Simulation summary

Q: What does TPSSh give for AgBaSb (#109)?
A: The computed energy band gap is 0.55 eV.

Q: What does r²SCAN+rVV10 give for Sc2InYTe2 (#99) (-0.8% (001) biaxial strain)?
A: The computed energy band gap is 0.00 eV.

Task: estimate the GW (G₀W₀@r²SCAN) result for GaHg2AgTe4 (#121) (at the lattice parameters of AgCd2GaTe4).
Answer: computed energy band gap 0.49 eV

Task: estimate the hybrid DFT (HSE06) result for scheelite-type SrMoO4 (I41/a).
Answer: computed energy band gap 5.22 eV

Q: What does HSEsol give for ZnCuAgAu (#216)?
A: The computed energy band gap is 0.00 eV.

Q: What does DFT (PBEsol) give for AgBiSrSe3 (#63)?
A: The computed energy band gap is 1.17 eV.

Task: estimate the DFT-LDA result for HfCo2B2 (I4/mmm).
Answer: computed energy band gap 0.00 eV

Experimentally, Al2GaN3 (alloy, P63mc) has a band gap of 4.87 eV (film, optical transmittance and reflectance).
Task: estimate the hybrid DFT (HSE06) result for Al2GaN3 (#164) (at a pressure of 4 GPa).
Answer: computed energy band gap 4.44 eV

Measurements on unstrained RuSi (P213) find a band gap of 0.31 eV (activated resistivity).
Q: What does GLLB-SC give for FeSi-type ruthenium monosilicide (#198) ([110] axis strained uniaxially by -0.5%)?
A: The computed energy band gap is 0.25 eV.

As measured, Cu3SbSe4 (I-42m) has a band gap of 0.31 eV (300 K, reported gaps scatter widely, probably defects, absorption).
Q: What does v2-sregTM give for Cu3SbSe4 (#215)?
A: The computed energy band gap is 0.00 eV.

Task: estimate the GW (G₀W₀@HSE06) result for Mg2GaBiO6 (R3) (-3% biaxial strain in the (10-10) plane).
Answer: computed energy band gap 3.66 eV

Task: estimate the r²SCAN+rVV10 result for CoTiSi (#189).
Answer: computed energy band gap 0.00 eV

Q: What does HSEsol give for FeCo2Si (#225) (uniaxial ε_[001] = -3.6%, ε⊥ = 0)?
A: The computed energy band gap is 0.00 eV.

Task: estimate the hybrid DFT (HSE06) result for InPt3C (#221).
Answer: computed energy band gap 0.00 eV

Task: estimate the hybrid DFT (HSE06) result for AgPtMo2 (#25).
Answer: computed energy band gap 0.00 eV

Q: What does hybrid DFT (HSE06) give for TlLi2PBr6 (#148)?
A: The computed energy band gap is 2.83 eV.

Q: What does DSH give for Sr3Na3AsSb2 (#189) (at a pressure of 3 GPa)?
A: The computed energy band gap is 1.99 eV.

Q: What does hybrid DFT (HSE06) give for Pt3K2Se4 (#69)?
A: The computed energy band gap is 1.82 eV.

Q: What does DFT (r2SCAN) give for Cd4PbTe2Se3 (#8)?
A: The computed energy band gap is 1.63 eV.

In the lab, unstrained CeO2 (cubic, Fm-3m) shows a band gap of 3.2 eV.
Q: What does HSEsol give for ceria (CeO2) ((001) in-plane biaxial strain of -2.4%, no out-of-plane cell relaxation)?
A: The computed energy band gap is 3.75 eV.

Task: estimate the hybrid DFT (HSE06) result for TaTiAu8 (Cmmm).
Answer: computed energy band gap 0.00 eV

Task: estimate the MN12-SX result for Cd2SeTe (#31).
Answer: computed energy band gap 1.21 eV

Task: estimate the hybrid DFT (HSE06) result for Mo2SSeTe2 (#6) (at the lattice parameters of Ti2SSeTe2).
Answer: computed energy band gap 0.00 eV

Q: What does DD-RSH-CAM give for Al3ScN4 (#6) (+3% (100) biaxial strain)?
A: The computed energy band gap is 4.82 eV.